First-principles data

We ran DFT (r2SCAN) on the (01-11) Ga₄CoN₅ surface (P3m1, no. 156) and found that its surface formation energy is 1.95 J/m2. We ran DFT (r2SCAN) on the (110) PtNi₈ surface (I4/mmm, no. 139) and found that its surface formation energy is 2.39 J/m2. We ran r2SCAN+rVV10 on GaAlBi2 (I-42d) and found that its incompressibility is 45 GPa. We ran DFT (r2SCAN) on Sr2VMoO6 (P4/mmm) and found that its formation energy from the elements is -2.84 eV atom⁻¹. We ran BSE on r2SCAN on CsNaY₃O₂F₉ (P1, no. 1) and found that its O K-edge XLD is 17.81 Mb and its BSE core-exciton binding energy of the first O K-edge peak is 6.2 eV. When Al₃Au₄FeO₈ (R-3m, no. 166) (temperature: 300) is calculated with Boltzmann equation in PET-OMat, on a structure that the potential relaxed and DFT didn't, the orientationally averaged κ_ph at room temperature from the BTE with MLIP force constants is 19.46 W m-1 K-1, the maximum directional lattice thermal conductivity κ_lat at room temperature (BTE with MLIP force constants) is 23.97 W m-1 K-1, the phonon thermal conductivity κ_ph in the direction where it is lowest, from the Boltzmann equation with an ML potential at room temperature is 17.21 W m-1 K-1, the lattice thermal conductivity anisotropy ratio κ_max/κ_min at room temperature (BTE, machine-learned potential) is 1.39, the isotropic average of κ_l at room temperature in the absence of isotopic disorder (MLFF-based Boltzmann transport calculation) is 19.48 W m-1 K-1 and the average fractional linewidth Γ/ω at room temperature from the phonon BTE with an ML potential is 1.15 %. When Cu₂Li₅Ge₂ (P-3m1, no. 164) (spin-orbit: if heavy) is calculated with phonons alone in r2SCAN, at 300 K, the r2SCAN electron-phonon resistivity at room temperature, SOC-corrected where applicable is 10.64 μΩ-cm and the conduction-electron mean free path at room temperature calculated with r2SCAN plus any correction for spin-orbit interaction is 21.0 nm. We ran an independent-particle absorption spectrum (r2SCAN+U, shifted to HSE06's gap) on beta-FeBiO₃ (Pnma, no. 62) (gap: HSE06, wavelength: 496, thickness: 200) and found that its calculated energy of the absorption threshold above the fundamental gap is 0.21 eV, its refractive index at 496 nm is 2.85 and its birefringence at a wavelength of 496 nm is 0.042. When FeBiO3 (R3c) is measured, the refractive index is 3.22 (at 600 nm, 298 K, polycrystalline film, graded-index model, spectroscopic ellipsometry). When FeBiO3 (R3c) is measured, the size of the birefringence is 0.34 (at 550 nm, optically negative, 297 K, retardation measured on an oblique cut).